Calculated properties

According to r2SCAN, Mn2Co3 (space group I4/mmm) has a formation enthalpy of -0.13 eV/atom.
At the r2SCAN level, Ac1 Ba2 Bi1 O6 (space group Fm-3m) shows a volumetric mass density of 7.41 g/cm^3, a decomposition energy ΔE$_{d}$ (compound minus competing phases) of 50 meV/atom and a cohesion energy of 5.20 eV/atom.
At the r²SCAN+rVV10 level, RbCaAs (space group P4/nmm) shows a volumetric mass density of 3.23 g/cm^3, a decomposition energy ΔE$_{d}$ (compound minus competing phases) of -90 meV/atom and a cohesion energy of 3.08 eV/atom.
According to r2SCAN, Mg1 S4 Ta2 (space group Pmma) has a net magnetic moment μ of 0.00 μ_B/atom.
According to r²SCAN+rVV10, Bi2 I1 K1 O3 (space group R3m) has a volumetric mass density of 5.55 g/cm^3 and a cohesion energy of 3.57 eV/atom.
According to r2SCAN, C2 La2 Os1 (space group Pnma) has a net magnetic moment μ of 0.00 μ_B/atom.
At the r²SCAN+rVV10 level, Ag2Mn3Te4 (space group I-42m) shows a net magnetic moment μ of 0.00 μ_B/atom.
At the r2SCAN level, Rb3AgO2 (space group Ibam) shows a calculated band gap E$_{g}$ of 1.90 eV.
At the r2SCAN level, B4 Co9 Ni2 U3 (space group P6/mmm) shows a formation enthalpy of -0.28 eV/atom.
According to HSE06, Hf3 O7 Tl2 (space group P2$_{1}$/m) has a calculated band gap E$_{g}$ of 3.48 eV.
According to HSE06, KTlTeCl6 (space group P312) has a calculated band gap E$_{g}$ of 2.88 eV.
According to HSE06, M'-yttrium tantalate (space group P2/c) has a calculated direct band gap of 6.15 eV and a volumetric mass density of 7.53 g/cm^3. Measurements on YTaO4 (C2/c) find a band gap of 5.0 eV (transmittance). Measurements on YTaO4 (M' monoclinic, P2/c) find a density of 7.55 g/cm³ (lightly doped phosphor).